1T-SnSe2 (P-3m1), at 4 GPa
functional: DFT (LDA)
cell volume per atom: 22.4 Å^3/atom
measured: SnSe2 (P-3m1) at ambient pressure: volume = 25.64 Å³/atom (diffraction)